Calculations on a two-dimensional crystal of BiSbSTe2 (parallel-stacked bilayer, Te on top of S) with r²SCAN+D3(BJ) yield a lattice constant a of 4.185 Å, a mean distance to the nearest neighbour of 2.924 Å, a height between the outermost atoms of 18.23 Å and a spacing of the two layers' centres of 11.01 Å.

Calculations on a two-dimensional crystal of BiSbSe3 (two monolayers stacked with a 180° twist, selenium above bismuth) with r²SCAN (remark: doubtful) yield an ionization potential of 5.63 eV.

With PBE+D3(BJ), we obtain for Al2AsPS4Se4 in P-4, no. 81 (2:2 superlattice) a formation energy of -0.43 eV/atom.

In the lab, Ba2ZrTiO6 (alloy, Pm-3m) shows a band gap of 3.3 eV (diffuse reflectance). Calculations on Ba2ZrTiO6 in P4/mmm (2 + 2 superlattice) with PBE+U yield a calculated band gap of 2.07 eV.

With PBE+D3(BJ), we obtain for WMoS2TeSe in P3m1, no. 156 (2:2 superlattice) a density of 7.851 g/cm³, a mean distance to the nearest neighbour of 2.484 Å, a lattice constant a of 3.265 Å, a lattice constant c of 25.22 Å, a mean distance from Se to its 3 nearest neighbours of 2.540 Å and a mean distance from Te to its 3 nearest neighbours of 2.709 Å.

Calculations on Sn4SSe2Te in Pmmm with r²SCAN yield a formation energy of -0.35 eV/atom.

With r²SCAN, we obtain for TaMo2 in Fmmm a density of states within about 0.4 eV of the Fermi level of 0.527 states/eV per atom.

With rev-vdW-DF2, we obtain for a two-dimensional crystal of CrPCl (two monolayers stacked with a 180° twist, phosphorus above chromium) a largest spin moment on one atom of 2.351 μB and a binding energy of the two layers of 0.315 J/m².

Calculations on MnCdAsI in P3m1, no. 156 with GGA-PBE yield a volume of 25.2 Å³/atom.

Experiment gives Al0.5In0.5N (alloy, wurtzite, P63mc) an optical gap of 2.56 eV (film, sputtered on sapphire, degenerate n-type 10^20-10^21 cm-3, Burstein-Moss shifted). With GW (G₀W₀@PBE), we obtain for InAlN2 in P3m1, no. 156 a calculated band gap of 1.75 eV.

When Cu2ZnSnSe4 (I-4) is measured, the band gap is 1.0 eV. With PW91, we obtain for kesterite Cu2ZnSnSe4 in I-4, no. 82 a calculated band gap of 0.00 eV.

Calculations on H2Cd2O2BrCl in P3m1, no. 156 (3:3 superlattice) with GGA-PBE yield a calculated band gap of 1.67 eV.

Calculations on Cd3ZnS2Se2 in Pm, no. 6 with GGA-PBEsol yield an electron effective mass of 0.09 m_e.

With r²SCAN, we obtain for CsSnIClBr in Pmmm (3 + 3 superlattice) a formation energy of -1.41 eV/atom.

With SevenNet-0 (machine-learned potential), we obtain for CuPt-ordered In2AsSb in R3m, no. 160 a volume of 33.0 Å³/atom.

When La2O3 (P-3m1) is measured, the electronic permittivity is 4 (from refractive index squared) and the refractive index is 2.03 (at 589 nm, only one index listed). With DFT-LDA, we obtain for hexagonal La2O3 a mean electronic relative permittivity of 4.840, a long-wavelength refractive index (mean over directions) of 2.200 and a birefringence (extraordinary less ordinary index) of -0.015.

Calculations on a two-dimensional crystal of WS2 with r²SCAN+rVV10 yield an ionization potential of 5.89 eV.

With PBE+D3(BJ), we obtain for a two-dimensional crystal of SnS2 (bilayer, one layer rotated by 180°, S over deeper-lying S) a calculated band gap of 1.46 eV.

Calculations on a two-dimensional crystal of InGaSSe (two monolayers stacked with a 180° twist, sulfur above selenium) with DFT-LDA (remark: doubtful) yield an ionization potential of 5.57 eV.

Calculations on MgCdSi2P4 in I-4, no. 82 with HSE06@PBE yield a calculated band gap of 2.10 eV.

With optB88-vdW, we obtain for CaMgSi in Pnma, no. 62 (remark: doubtful: it includes the strain energy of another functional's geometry) a formation energy of -0.45 eV/atom.

Calculations on Nb4AlGaC2 in P-3m1, no. 164 (2:2 superlattice) with PET-OMat-S (machine-learned potential) yield a bulk modulus of 167 GPa.

Calculations on Au2CuPdIn3Sn in Pmm2, no. 25 (1:1 superlattice) with r²SCAN+SOC (remark: doubtful: it includes the strain energy of another functional's geometry) yield a formation energy of -0.22 eV/atom.

Calculations on Pt2GeSi in Pmc21, no. 26 with TPSS yield a formation energy of -0.54 eV/atom.